r2SCAN predicts that tetragonal ordered Sc2Hf0.5Ti0.5Co3 (space group I4/mmm) (remark: doubtful) has an average volume per atom of 15.2 Å^3/atom.
LDA gives orthorhombic RhV (space group Cmmm) ([001] axis strained uniaxially by -0.8%) an average volume per atom of 12.8 Å^3/atom. Experimentally, unstrained RhV (P4/mmm) has a volume of 13.58 Å³/atom (diffraction).
TM predicts that wurtzite GaN (space group P63mc) (-1% biaxial strain in the (10-10) plane) (remark: doubtful: the cell isn't fully relaxed) has an average volume per atom of 11.3 Å^3/atom. Measurements on unstrained GaN (P63mc) find a volume of 11.52 Å³/atom (diffraction).
LDA gives cubic VKCl6 (space group F-43m) an average volume per atom of 24.6 Å^3/atom.